At the r2SCAN+rVV10 level, Ba$_2$BiFeS$_5$ (space group Pnma) shows a highest phonon frequency of 400 cm-1, a highest longitudinal phonon frequency at gamma of 400 cm-1, a mean phonon frequency of 168 cm-1, a Debye temperature of the mean phonon frequency of 323 K, a widest phonon gap of 36 cm-1 and a zero point energy of 31.3 meV/atom.
According to DFT-r2SCAN, Zr3Pd4Bi4 (space group I-42m) has a highest phonon frequency of 202 cm-1, a highest longitudinal phonon frequency at gamma of 202 cm-1, a mean phonon frequency of 130 cm-1, a Debye temperature of the mean phonon frequency of 249 K, a widest phonon gap of 9 cm-1 and a zero point energy of 24.2 meV/atom.
At the r2SCAN+rVV10 level, C$_2$H$_3$CuO$_2$ (space group P2$_1$/m) (remark: has imaginary modes) shows a highest phonon frequency of 3173 cm-1.
According to r2SCAN+rVV10, CsCuLa$_2$S$_3$Te (space group Cmcm) has a highest phonon frequency of 336 cm-1, a highest longitudinal phonon frequency at gamma of 336 cm-1, a mean phonon frequency of 141 cm-1, a Debye temperature of the mean phonon frequency of 270 K, a widest phonon gap of 9 cm-1 and a zero point energy of 26.2 meV/atom.
At the DFT-r2SCAN level, B$_2$GdRu$_2$ (space group Fddd) shows a highest phonon frequency of 780 cm-1, a mean phonon frequency of 306 cm-1, a Debye temperature of the mean phonon frequency of 586 K, a widest phonon gap of 119 cm-1, a zero point energy of 56.8 meV/atom and an isochoric specific heat at 298 K of 0.264 J/(g K).
According to DFT-r2SCAN, Ba$_3$O$_9$Sb$_2$Zn (space group P-3m1) has a highest phonon frequency of 726 cm-1, a mean phonon frequency of 291 cm-1, a Debye temperature of the mean phonon frequency of 559 K, a widest phonon gap of 44 cm-1, a zero point energy of 54.2 meV/atom and an isochoric specific heat at 298 K of 0.357 J/(g K).
According to DFT-r2SCAN, Sr3Ga3TaSi2O14 (space group P321) has a highest phonon frequency of 1037 cm-1, a highest longitudinal phonon frequency at gamma of 1034 cm-1, a mean phonon frequency of 396 cm-1, a Debye temperature of the mean phonon frequency of 760 K, a widest phonon gap of 84 cm-1 and a zero point energy of 73.6 meV/atom.
At the DFT-r2SCAN level, CsBePO4 (space group Pnma) (remark: has imaginary modes) shows a highest phonon frequency of 1241 cm-1 and a highest longitudinal phonon frequency at gamma of 1241 cm-1.
According to r2SCAN+rVV10, tin diselenide (space group Ibam) has a highest phonon frequency of 277 cm-1.
According to r2SCAN+rVV10, RbBS2 (space group R-3c) has a highest phonon frequency of 947 cm-1, a mean phonon frequency of 301 cm-1, a Debye temperature of the mean phonon frequency of 578 K, a widest phonon gap of 305 cm-1, a zero point energy of 56.0 meV/atom and an isochoric specific heat at 298 K of 0.498 J/(g K).
According to DFT-r2SCAN, AlCo$_8$ (space group I4/mmm) has a highest phonon frequency of 353 cm-1, a mean phonon frequency of 220 cm-1, a Debye temperature of the mean phonon frequency of 421 K, a widest phonon gap of 29 cm-1, a zero point energy of 40.8 meV/atom and an isochoric specific heat at 298 K of 0.408 J/(g K).
According to DFT-r2SCAN, rocksalt tin arsenide has a highest phonon frequency of 159 cm-1, a mean phonon frequency of 109 cm-1, a Debye temperature of the mean phonon frequency of 210 K, a widest phonon gap of 0 cm-1, a zero point energy of 20.4 meV/atom and an isochoric specific heat at 298 K of 0.251 J/(g K). In the lab, SnAs (Fm-3m) shows a Debye temperature of 235 K (calorimetric).
According to DFT-r2SCAN, CaMg$_2$MnS$_4$ (space group I4/mmm) has a highest phonon frequency of 386 cm-1, a highest longitudinal phonon frequency at gamma of 386 cm-1, a mean phonon frequency of 200 cm-1, a Debye temperature of the mean phonon frequency of 384 K, a widest phonon gap of 0 cm-1 and a zero point energy of 37.2 meV/atom.
According to r2SCAN+U, pyroxene CaCoGe$_2$O$_6$ has a highest phonon frequency of 886 cm-1, a highest longitudinal phonon frequency at gamma of 862 cm-1, a mean phonon frequency of 378 cm-1, a Debye temperature of the mean phonon frequency of 726 K, a widest phonon gap of 159 cm-1 and a zero point energy of 70.3 meV/atom.
At the DFT-r2SCAN level, Ta5B6 (space group Cmmm) shows a highest phonon frequency of 781 cm-1, a mean phonon frequency of 401 cm-1, a Debye temperature of the mean phonon frequency of 770 K, a widest phonon gap of 227 cm-1, a zero point energy of 74.6 meV/atom and an isochoric specific heat at 298 K of 0.203 J/(g K).
At the r2SCAN+rVV10 level, AuGaSe$_2$ (space group I-42m) shows a highest phonon frequency of 263 cm-1, a highest longitudinal phonon frequency at gamma of 263 cm-1, a mean phonon frequency of 138 cm-1, a Debye temperature of the mean phonon frequency of 264 K, a widest phonon gap of 36 cm-1 and a zero point energy of 25.6 meV/atom.
At the DFT-r2SCAN level, spinel MgO$_4$Rh$_2$ shows a highest phonon frequency of 645 cm-1, a highest longitudinal phonon frequency at gamma of 645 cm-1, a mean phonon frequency of 399 cm-1, a Debye temperature of the mean phonon frequency of 765 K, a widest phonon gap of 45 cm-1 and a zero point energy of 74.2 meV/atom.
According to DFT-r2SCAN, BiCuO$_6$Te (space group Pc) (remark: has imaginary modes; may be too low, without LO-TO splitting) has a highest phonon frequency of 689 cm-1.
At the DFT-r2SCAN level, O$_7$Si$_2$SrZr (space group C2) shows a highest phonon frequency of 1090 cm-1, a highest longitudinal phonon frequency at gamma of 1087 cm-1, a mean phonon frequency of 451 cm-1, a Debye temperature of the mean phonon frequency of 866 K, a widest phonon gap of 151 cm-1 and a zero point energy of 83.9 meV/atom.
According to r2SCAN+rVV10, tantalum diselenide (space group R-3m) has a highest phonon frequency of 272 cm-1, a mean phonon frequency of 155 cm-1, a Debye temperature of the mean phonon frequency of 297 K, a widest phonon gap of 54 cm-1 and a zero point energy of 28.8 meV/atom. Experiment gives TaSe2 (1T, commensurate CDW (star-of-David), triclinic AC stacking, P-1) a Debye temperature of 206 K (single crystal, calorimetric, specific heat).
According to r2SCAN+rVV10, C$_8$H$_4$CuN$_4$NiS$_4$ (space group P4$_2$/mmc) has a highest phonon frequency of 3227 cm-1, a mean phonon frequency of 818 cm-1, a Debye temperature of the mean phonon frequency of 1569 K, a widest phonon gap of 1641 cm-1, a zero point energy of 152.1 meV/atom and an isochoric specific heat at 298 K of 0.675 J/(g K).
At the DFT-r2SCAN level, Hf$_2$NiRuSb$_2$ (space group I-42d) shows a highest phonon frequency of 254 cm-1, a highest longitudinal phonon frequency at gamma of 254 cm-1, a mean phonon frequency of 159 cm-1, a Debye temperature of the mean phonon frequency of 305 K, a widest phonon gap of 0 cm-1 and a zero point energy of 29.6 meV/atom.
At the DFT-r2SCAN level, PbPa2O6 (space group P-3m1) shows a highest phonon frequency of 686 cm-1, a mean phonon frequency of 285 cm-1, a Debye temperature of the mean phonon frequency of 547 K, a widest phonon gap of 18 cm-1, a zero point energy of 53.1 meV/atom and an isochoric specific heat at 298 K of 0.243 J/(g K).
At the DFT-r2SCAN level, As$_3$SSc$_4$ (space group Cmmm) shows a highest phonon frequency of 288 cm-1, a mean phonon frequency of 196 cm-1, a Debye temperature of the mean phonon frequency of 375 K, a widest phonon gap of 0 cm-1, a zero point energy of 36.4 meV/atom and an isochoric specific heat at 298 K of 0.422 J/(g K).
According to r2SCAN+rVV10, MgSO$_3$·6H$_2$O (space group R3) has a highest phonon frequency of 3523 cm-1, a highest longitudinal phonon frequency at gamma of 3523 cm-1, a mean phonon frequency of 1077 cm-1, a Debye temperature of the mean phonon frequency of 2065 K, a widest phonon gap of 1360 cm-1 and a zero point energy of 200.2 meV/atom.
According to r2SCAN+rVV10, ordered Ba$_{0.5}$Sr$_{0.5}$As$_2$ (space group Pm) (remark: may be too low, without LO-TO splitting) has a highest phonon frequency of 252 cm-1.
At the r2SCAN+rVV10 level, As$_2$Cl$_9$Cs$_2$Rb (space group P-3m1) shows a highest phonon frequency of 318 cm-1, a mean phonon frequency of 125 cm-1, a Debye temperature of the mean phonon frequency of 239 K, a widest phonon gap of 0 cm-1, a zero point energy of 23.2 meV/atom and an isochoric specific heat at 298 K of 0.409 J/(g K).
At the DFT-r2SCAN level, CaSeO3 (space group P21/c) shows a highest phonon frequency of 858 cm-1, a highest longitudinal phonon frequency at gamma of 858 cm-1, a mean phonon frequency of 344 cm-1, a Debye temperature of the mean phonon frequency of 659 K, a widest phonon gap of 200 cm-1 and a zero point energy of 63.9 meV/atom.
According to r2SCAN+U+rVV10, Cl$_9$Cs$_3$Mo$_2$ (space group P6$_3$/mmc) has a highest phonon frequency of 341 cm-1, a mean phonon frequency of 148 cm-1, a Debye temperature of the mean phonon frequency of 284 K, a widest phonon gap of 35 cm-1, a zero point energy of 27.5 meV/atom and an isochoric specific heat at 298 K of 0.363 J/(g K).
At the DFT-r2SCAN level, Ba$_2$H$_6$Ru (space group Fm-3m) shows a highest phonon frequency of 1723 cm-1, a mean phonon frequency of 709 cm-1, a Debye temperature of the mean phonon frequency of 1361 K, a widest phonon gap of 530 cm-1, a zero point energy of 131.9 meV/atom and an isochoric specific heat at 298 K of 0.298 J/(g K).
At the r2SCAN+rVV10 level, magnesium tetrachloroaluminate (space group C2/c) shows a highest phonon frequency of 577 cm-1, a highest longitudinal phonon frequency at gamma of 577 cm-1, a mean phonon frequency of 217 cm-1, a Debye temperature of the mean phonon frequency of 416 K, a widest phonon gap of 90 cm-1 and a zero point energy of 40.4 meV/atom.
At the r2SCAN+rVV10 level, ordered Mg$_{0.5}$Cd$_{0.5}$Te (space group Pmn2$_1$) shows a highest phonon frequency of 275 cm-1, a highest longitudinal phonon frequency at gamma of 275 cm-1, a mean phonon frequency of 130 cm-1, a Debye temperature of the mean phonon frequency of 250 K, a widest phonon gap of 80 cm-1 and a zero point energy of 24.2 meV/atom.